Simulation summary

formula	space group	method	result	observed
MoCu2Au2	P-3m1	LDA (VWN)	density of states N(E) averaged over approximately EF ± 0.2 eV 0.540 states/eV per atom	-
KF	P63/mmc	PBEsol	atomic volume 22.8 A^3/atom	KF (Fm-3m): volume = 19.11 Å³/atom (diffraction)